Simulation summary

With r²SCAN, we obtain for Sr3N2 (space group Ia-3) an atomic volume of 23 Å³/atom.
Calculations on Ca2Cs2TeO6 (space group R-3, no. 148) with r²SCAN yield an atomic volume of 19 Å³/atom.
With r2SCAN+rVV10, we obtain for MgPt2Ge (space group P63/mmc) an atomic volume of 16 Å³/atom.
With r2SCAN+rVV10, we obtain for Hg3Te2S (space group P3m1, no. 156) an atomic volume of 32 Å³/atom.
Calculations on Hf4TcZn3 (space group P4/mmm) with r²SCAN yield an atomic volume of 18 Å³/atom.
With r2SCAN+rVV10, we obtain for TlRb5Se4 (space group Pmmn, no. 59) an atomic volume of 43 Å³/atom.
With r2SCAN+U, we obtain for Mn2BaO4 (space group Pbcm, no. 57) an atomic volume of 13 Å³/atom.
With r²SCAN, we obtain for Sc6SiS5 (space group C2/m, no. 12) an atomic volume of 18 Å³/atom.
Measurements on FeOCl (Pmmn) find a volume of 16.47 Å³/atom (diffraction). With r2SCAN+U+rVV10, we obtain for FeOCl (space group Pmmn, no. 59) an atomic volume of 16 Å³/atom.
Calculations on CdMn2O4 (space group I41/amd) with r²SCAN yield an atomic volume of 12 Å³/atom.
Calculations on HfAg2TeO6 (space group R3, no. 146) with r²SCAN yield an atomic volume of 14 Å³/atom.
Calculations on TiLa2N3 (space group C2/c, no. 15) with r²SCAN yield an atomic volume of 16 Å³/atom.